B2NAs (P-6m2); rev-vdW-DF2; cell parameter a 3.055 Å; density 3.416 g/cm³; mean NN distance 1.764 Å
orthorhombic ZrGe<sub>3</sub>O<sub>8</sub> (C222), ε<sub>biax</sub> = -1% in the (100) plane; DFT-PBEsol; cell parameter a 5.400 Å; b-axis length 9.496 Å; length of lattice vector c 5.308 Å; density 5.333 g/cm³; mean NN distance 1.907 Å; minimum distance from Zr to its nearest neighbors 2.037 Å
molybdenum, at 6 gigapascals; DFT-PBEsol; cell parameter a 3.110 Å; density 10.59 g/cm³; mean NN distance 2.694 Å; minimum distance from Mo to its nearest neighbors 2.694 Å; maximum distance from Mo to its first-shell neighbors 2.694 Å; volumetric change -2.025 %; vs expt.: Mo (Im-3m) at ambient pressure: a = 3.15 Å; Mo (bc cubic, Im-3m) at ambient pressure: density = 10.2 g/cm³ (293 K)
rhombohedral HfTaCSi (R3m), ε<sub>biax</sub> = -1.2% in the (0001) plane; DFT-PBE; cell parameter a 3.168 Å; length of lattice vector c 20.35 Å; density 11.25 g/cm³; mean NN distance 2.347 Å; minimum distance from C to its nearest neighbors 2.191 Å; maximum distance from C to its first-shell neighbors 2.249 Å
rhombohedral FeCoSi<sub>4</sub> (R-3m), at 15 gigapascals; DFT-PBEsol; cell parameter a 3.695 Å; length of lattice vector c 18.09 Å; density 5.290 g/cm³; mean NN distance 2.261 Å; minimum distance from Si to its nearest neighbors 2.260 Å; maximum distance from Si to its first-shell neighbors 2.267 Å
tetragonal Al<sub>4</sub>As<sub>3</sub>PO<sub>16</sub> (I-4), +1.5% [001] uniaxial strain; DFT-PBE; cell parameter a 7.237 Å; length of lattice vector c 15.43 Å; density 2.546 g/cm³; mean NN distance 1.679 Å; minimum distance from Al to its nearest neighbors 1.756 Å; maximum distance from Al to its first-shell neighbors 1.767 Å
Mg2CdZnS4 (Pm), +1.5% biaxial strain in the (010) plane; DFT-PBEsol; cell parameter a 6.976 Å; b-axis length 3.916 Å; length of lattice vector c 7.017 Å; density 3.263 g/cm³; mean NN distance 2.406 Å; minimum distance from Zn to its nearest neighbors 2.353 Å
orthorhombic PbHgSTe (Pmm2); DFT-r2SCAN; cell parameter a 4.487 Å; b-axis length 5.758 Å; length of lattice vector c 4.710 Å; density 7.745 g/cm³; mean NN distance 2.773 Å
Ga₄TeSeS₂ (P3m1), -1% biaxial strain parallel to (0001); PBE+D3(BJ); cell parameter a 3.738 Å; length of lattice vector c 15.92 Å; density 4.739 g/cm³; mean NN distance 2.442 Å; minimum distance from Te to its nearest neighbors 2.595 Å; maximum distance from Te to its first-shell neighbors 2.595 Å
phi-AgIn<sub>2</sub>; DFT-r2SCAN (remark: doubtful: the k-mesh, or the interpolation on it, may be too coarse); cell parameter a 6.855 Å; length of lattice vector c 5.743 Å; minimum distance from Ag to its nearest neighbors 2.872 Å; maximum distance from Ag to its first-shell neighbors 2.963 Å; vs expt.: a = 6.883, c = 5.615 Å (CuAl2 type)
monoclinic Ga<sub>3</sub>AlO<sub>6</sub> (Cm), ε<sub>biax</sub> = -0.8% in the (100) plane; DFT-PBE; cell parameter a 12.48 Å; b-axis length 3.032 Å; length of lattice vector c 5.780 Å; density 5.181 g/cm³; mean NN distance 1.850 Å; minimum distance from Ga to its nearest neighbors 1.839 Å
orthorhombic Sc<sub>2</sub>PBr<sub>2</sub>Cl (Pmmm), ε<sub>biax</sub> = -1% in the (010) plane; DFT-PBE; cell parameter a 5.128 Å; b-axis length 5.379 Å; length of lattice vector c 5.322 Å; density 3.576 g/cm³; mean NN distance 2.596 Å; minimum distance from Cl to its nearest neighbors 2.564 Å
trigonal MoReS<sub>2</sub>Te<sub>2</sub> (P3m1), +0.8% [0001] uniaxial strain; PBE+D3(BJ); cell parameter a 3.279 Å; length of lattice vector c 12.98 Å; density 8.265 g/cm³; mean NN distance 2.506 Å; minimum distance from Re to its nearest neighbors 2.362 Å; maximum distance from Re to its first-shell neighbors 2.362 Å
beta-Si3N4 (P63/m), at 7.5 GPa; DFT-PBEsol; cell parameter a 7.550 Å; length of lattice vector c 2.886 Å; density 3.270 g/cm³; mean NN distance 1.720 Å; minimum distance from N to its nearest neighbors 1.718 Å; maximum distance from N to its first-shell neighbors 1.726 Å; vs expt.: Si3N4 (β, P63/m) at ambient pressure: a = 7.607, c = 2.911 Å, density = 3.1 g/cm³ (ceramic, hot-pressed)
monoclinic Sc<sub>4</sub>InB<sub>2</sub>N<sub>7</sub> (Cm); DFT-PBE; cell parameter a 13.46 Å; b-axis length 3.017 Å; length of lattice vector c 8.387 Å; density 4.150 g/cm³; mean NN distance 1.869 Å; lattice parameter β (conventional cell) 103.1 deg
FeGa3 (P42/mnm), +3% biaxial strain in the (001) plane; DFT-PBE; cell parameter a 6.455 Å; length of lattice vector c 6.367 Å; density 6.636 g/cm³; mean NN distance 2.415 Å; minimum distance from Ga to its nearest neighbors 2.407 Å; maximum distance from Ga to its first-shell neighbors 2.509 Å; vs expt.: unstrained FeGa3 (tetragonal FeGa3 type, P42/mnm): a = 6.263, c = 6.555 Å (powder, X-ray diffraction)
orthorhombic Zr<sub>2</sub>HfTiO<sub>8</sub> (Immm), ε<sub>biax</sub> = -1.6% in the (001) plane; DFT-PBEsol; cell parameter a 6.218 Å; b-axis length 6.643 Å; length of lattice vector c 6.810 Å; density 6.337 g/cm³; mean NN distance 1.989 Å; minimum distance from Zr to its nearest neighbors 2.038 Å
cubic Er<sub>6</sub>Mn<sub>22</sub>Al (Fm-3m); DFT-PBE; cell parameter a 11.97 Å
trigonal Zn<sub>2</sub>SeTe (P3m1); DFT-PBEsol; cell parameter a 4.126 Å; length of lattice vector c 6.784 Å; density 5.599 g/cm³; mean NN distance 2.487 Å; minimum distance from Te to its nearest neighbors 2.576 Å; maximum distance from Te to its first-shell neighbors 2.624 Å
orthorhombic cobalt aluminide (Pmm2), -0.75% [001] uniaxial strain; DFT-PBE; cell parameter a 3.093 Å; b-axis length 4.028 Å; length of lattice vector c 7.847 Å; density 5.837 g/cm³; mean NN distance 2.428 Å; minimum distance from Al to its nearest neighbors 2.385 Å; vs expt.: unstrained CoAl (Pm-3m): density = 6.1 g/cm³
tetragonal gallium vanadate (I-4m2); DFT-PBE; cell parameter a 3.677 Å; length of lattice vector c 10.05 Å; density 4.515 g/cm³; mean NN distance 1.892 Å
La4O3S3 (P2/m), at 6 GPa; DFT-PBEsol; cell parameter a 6.387 Å; b-axis length 3.853 Å; length of lattice vector c 8.045 Å; density 5.909 g/cm³; mean NN distance 2.499 Å; minimum distance from S to its nearest neighbors 2.660 Å
NbAs (I41md), +1.2% biaxial strain in the (001) plane; DFT-PBEsol; cell parameter a 3.482 Å; length of lattice vector c 11.44 Å; density 8.035 g/cm³; mean NN distance 2.609 Å; minimum distance from Nb to its nearest neighbors 2.609 Å; maximum distance from Nb to its first-shell neighbors 2.627 Å; vs expt.: unstrained NbAs (tetragonal, I41md): a = 3.454, c = 11.684 Å (powder, 300 K, synchrotron XRD), density = 7.93 g/cm³
infinite-layer SrFeO<sub>2</sub>, magnetic ordering: ferromagnetic; DFT-PBE; cell parameter a 3.923 Å; length of lattice vector c 3.525 Å; density 5.370 g/cm³; mean NN distance 2.130 Å; vs expt.: SrFeO2 (P4/mmm): a = 3.991, c = 3.475 Å (diffraction)
monoclinic MnZnAl<sub>4</sub>Te<sub>8</sub> (C2), ε<sub>biax</sub> = -1% in the (001) plane; DFT-PBEsol; cell parameter a 13.33 Å; b-axis length 5.831 Å; length of lattice vector c 11.87 Å; density 4.993 g/cm³; mean NN distance 2.635 Å; minimum distance from Mn to its nearest neighbors 2.665 Å
Sn₂AsBr (Amm2), uniaxial [100] strain of +1.5%; rev-vdW-DF2; cell parameter a 4.319 Å; b-axis length 4.311 Å; length of lattice vector c 12.00 Å; density 5.831 g/cm³; mean NN distance 2.850 Å; minimum distance from As to its nearest neighbors 2.637 Å
rhombohedral LaNdBi<sub>2</sub> (R-3m), ε<sub>biax</sub> = +1.5% in the (0001) plane; DFT-PBE; cell parameter a 4.733 Å; length of lattice vector c 22.70 Å; density 7.929 g/cm³; mean NN distance 3.317 Å; minimum distance from La to its nearest neighbors 3.337 Å; maximum distance from La to its first-shell neighbors 3.337 Å
Sb2O5 (P21/c), +0.8% biaxial strain in the (100) plane; DFT-r2SCAN; cell parameter a 9.743 Å; b-axis length 4.886 Å; length of lattice vector c 7.265 Å; density 6.641 g/cm³; mean NN distance 1.945 Å; minimum distance from O to its nearest neighbors 1.885 Å; vs expt.: unstrained Sb2O5 (C2/c): density = 6.7 g/cm³
hexagonal MgCo<sub>6</sub>P<sub>4</sub> (P-6m2), -1% [0001] uniaxial strain; DFT-r2SCAN; cell parameter a 6.520 Å; length of lattice vector c 3.303 Å; density 6.852 g/cm³; mean NN distance 2.256 Å; minimum distance from Mg to its nearest neighbors 2.673 Å; maximum distance from Mg to its first-shell neighbors 2.789 Å; vs expt.: unstrained MgCo6P4 (P-6m2): a = 6.609, c = 3.38 Å (diffraction)
stannite-type CZTSe, ε<sub>biax</sub> = +1.5% in the (001) plane; DFT-PBE; cell parameter a 5.851 Å; length of lattice vector c 11.30 Å; density 5.382 g/cm³; mean NN distance 2.473 Å; minimum distance from Zn to its nearest neighbors 2.518 Å; maximum distance from Zn to its first-shell neighbors 2.518 Å; vs expt.: unstrained Cu2ZnSnSe4 (stannite, I-42m): a = 5.681, c = 11.34 Å (300 K), density = 5.67 g/cm³ (298 K)
trigonal Re<sub>2</sub>Cr (P-3m1); DFT-PBE; cell parameter a 2.728 Å; length of lattice vector c 6.561 Å; density 16.67 g/cm³; mean NN distance 2.653 Å; minimum distance from Cr to its nearest neighbors 2.653 Å; maximum distance from Cr to its first-shell neighbors 2.728 Å
trigonal Ge<sub>2</sub>VSbTe<sub>5</sub> (P3m1); rev-vdW-DF2; cell parameter a 4.160 Å; length of lattice vector c 16.67 Å; density 6.355 g/cm³; mean NN distance 2.876 Å; minimum distance from V to its nearest neighbors 2.764 Å; maximum distance from V to its first-shell neighbors 2.861 Å